orthorhombic SrPbBiTaO6 [Amm2], Amm2 ordering, 100% unlike pairs / GGA-PBEsol / average volume per atom: 16.6 Å3/atom
tetragonal MnCo7 [P4/mmm] / SevenNet-l3i5 (machine-learned potential) / average volume per atom: 11.1 Å3/atom
orthorhombic InB3N3As [Pmm2] / MACE-MPA-0+D3(BJ) (machine-learned potential) (remark: doubtful: it relaxed to a cell whose proportions differ from the given one's by over 8%) / average volume per atom: 12.6 Å3/atom
monoclinic SbPN2Cl4 [Cm] / PET-OMat-S+D3(BJ) (machine-learned potential) / average volume per atom: 24.7 Å3/atom
tetragonal Pb2ScTaO6 [P4/mmm], under an applied pressure of 8 GPa / GGA-PBE / average volume per atom: 13.2 Å3/atom
monoclinic HfSnTe3S [Pm] / r2SCAN+D3(BJ) / average volume per atom: 30.7 Å3/atom
trigonal WMoSe2Te2 [P3m1] / PBE+D3(BJ) / average volume per atom: 21.9 Å3/atom
trigonal ordered Sn1.5Si0.5C [P3m1], under an applied pressure of 8 GPa / LDA / average volume per atom: 16.4 Å3/atom
rhombohedral CoNiSi4 [R-3m] / LDA / average volume per atom: 12.3 Å3/atom
orthorhombic TiMoSi4 [F222] / GGA-PBE / average volume per atom: 13.9 Å3/atom
rhombohedral As2Se3 [R-3m] / LDA / average volume per atom: 22.6 Å3/atom [measured: As2Se3 (P21/c): volume 25.93 Å³/atom (diffraction)]
tetragonal Ir4NiSi10 [I4/m] / GGA-PBE / average volume per atom: 15.1 Å3/atom
tetragonal Sr3NbTi2O9 [P4/mmm], -4.5% equibiaxial strain in (001) / MACE-MPA-0 (machine-learned potential) / average volume per atom: 12.0 Å3/atom
trigonal ordered WSe0.5Te1.5 [P-3m1] / PBE+D3(BJ) / average volume per atom: 23.1 Å3/atom
TaPt2Si3 [Pmc21] / PET-OMat-S (machine-learned potential) / average volume per atom: 15.5 Å3/atom
hexagonal PbBi5 [P-62m], under an applied pressure of 3 GPa / r²SCAN / average volume per atom: 29.6 Å3/atom
monoclinic MnPtS4 [P2/m] / rev-vdW-DF2 / average volume per atom: 17.8 Å3/atom
orthorhombic Ba2YGaS5 [Cmc21], -1.5% equibiaxial strain in (010) / MACE-MPA-0+D3(BJ) (machine-learned potential) / average volume per atom: 25.7 Å3/atom
MgIr2O4 [Fd-3m], +3% biaxial strain in the (001) plane / GGA-PBEsol / average volume per atom: 11.7 Å3/atom
rhombohedral TiRuO3 [R3c] / PET-MAD-S 1.6 (machine-learned potential) (remark: doubtful: it relaxed to a cell whose proportions differ from the given one's by over 8%) / average volume per atom: 10.3 Å3/atom
orthorhombic MnPdPt2Ni4 [Pmm2] / GGA-PBE / average volume per atom: 13.1 Å3/atom
monoclinic Sc2BiFeO6 [Cm], +1% equibiaxial strain in (001) / GGA-PBEsol / average volume per atom: 17.3 Å3/atom
trigonal NbWSe3Te [P3m1] / PBE+D3(BJ) / average volume per atom: 21.5 Å3/atom
tetragonal NaLiFe2P2 [P4mm], +0.5% equibiaxial strain in (001) / PET-MAD-S 1.6 (machine-learned potential) / average volume per atom: 15.1 Å3/atom
orthorhombic NbRuO4 [Cmmm], +0.5% equibiaxial strain in (010) / PET-MAD-S 1.6 (machine-learned potential) / average volume per atom: 11.2 Å3/atom
Fe2Co3Ni [P3m1], +3% biaxial strain in the (11-20) plane / EAM (force field) / average volume per atom: 11.7 Å3/atom
rhombohedral ordered In0.8Al0.2P [R3m] / PET-OMat-S (machine-learned potential) / average volume per atom: 25.2 Å3/atom
rhombohedral Li8PbO6 [R-3], -1% equibiaxial strain in (11-20) / MACE-MPA-0 (machine-learned potential) / average volume per atom: 9.5 Å3/atom [measured: unstrained Li8PbO6 (R-3): volume 9.24 Å³/atom (diffraction)]
orthorhombic HfW2TiO8 [Cmm2] / revPBE / average volume per atom: 11.8 Å3/atom
ScIn2GaO6 [R3] / GGA-PBE / average volume per atom: 12.0 Å3/atom
tetragonal MgS3 [P-421m] / WC / average volume per atom: 21.7 Å3/atom
tetragonal BaSrTi2O6 [P4/mmm] / AM05 / average volume per atom: 12.3 Å3/atom